Simulation summary

compound & space group & case & experimental value & functional & result \\
\hline
NiTa2O6 & P42/mnm & spins ferromagnetic & NiTa2O6 (tri-rutile, P42/mnm): ordered moment 1.93 μB (for Ni, 2 K, neutron powder diffraction) & LDA (VWN) & largest local spin magnetic moment μ_spin 1.518 Bohr magnetons \\
AuSn4 & Ccce & +2.4% uniaxial strain along [001] & unstrained AuSn4 (Aea2): volume 24.84 Å³/atom (diffraction) & DFT-LDA & V/N 24.5 Å3/atom \\